Calculated properties

| Formula | Space group | System | Method | Remark | Result | experimental value |
|---|---|---|---|---|---|---|
| Ti3Na2S6 | No. 148 | - | r2SCAN+rVV10 | - | mass per unit volume 2.97 g/cm3; energy relative to competing phases 7 meV atom⁻¹; cohesive energy 4.83 eV/atom; DOS at the Fermi level 0.45 per eV per atom | - |
| ScAgS2 | No. 160 | - | DFT-r2SCAN | without LO-TO splitting | highest phonon wavenumber at q = 0 (without LO–TO splitting) 367 cm^-1 | - |
| Li2SbAs | No. 19 | no spin | DFT-r2SCAN | - | formation energy per atom -0.51 eV/atom | - |
| Sr2HgAs2 | Pmmn | - | an independent-particle absorption spectrum (r2SCAN+rVV10, shifted to HSE06's gap) | - | threshold energy hν for an absorption coefficient of 1 per micron 0.82 eV; high-frequency dielectric constant ε∞ in the independent-particle approximation 11.21; polarization anisotropy of the absorption onset 0.98 eV; birefringence Δn at 1310 nm 1.118; n(1310 nm) 3.57; calculated energy of the absorption threshold above the fundamental gap 0.25 eV | - |
| Ti2Te3 | R3m | - | r2SCAN+D4 | - | calculated energy gap 0.00 eV | - |
| CsNbWN4 | P63 | - | DFT-r2SCAN | - | magnetic moment 0.00 μB per atom | - |
| InHgMg4 | No. 38 | - | DFT-r2SCAN | - | magnetic moment 0.00 μB per atom | - |
| L12 Pt3Y | No. 221 | - | DFT-r2SCAN | - | formation energy per atom -1.06 eV/atom | formation enthalpy -347.6 kJ/mol, or -0.9007 eV/atom (direct synthesis calorimetry) |
| ScVB4 | P6/mmm | - | phonons alone in PBEsol, at 300 K | - | electron mean free path at 300 K 19.8 nm | - |
| SbCl2F | P-1 | - | DD-r2SCANH with spin-orbit coupling | - | calculated energy gap 5.78 eV | - |
| NbHfBa2O6 | No. 123 | - | r2SCAN+rVV10 | - | smallest principal value of ħω_p 2.05 eV; integrated solar absorptance A_sol of an optically flat surface 75 %; localised surface plasmon Q factor (−ε1/ε2) for 633 nm light 0.00; reflectivity at 633 nm 14 %; visible light transmission (VLT) at 10 nm film thickness 76 % | - |
| SnAs2Te3I2 | No. 166 | - | r2SCAN+rVV10 | - | calculated EP at the smallest direct gap 0.63 eV | - |